Computed values

* W3MoS8 (Imm2), uniaxially strained by +1% along [100]: vdW-DF-cx theoretical E_gap 0.81 eV; vs lab value: Mo0.25W0.75S2 (alloy, P63/mmc): optical gap = 1.9 eV (1 layer, reflectance contrast at room temperature)
* Zr3Si3N8 (P-6): DFT-r2SCAN theoretical E_gap 2.52 eV
* NbSeS (P-3m1), lattice fixed to that of MoSeS: DFT (LDA) theoretical E_gap 0.00 eV
* WMo3S6Te2 (Imm2): DFT-HSE06 theoretical E_gap 0.65 eV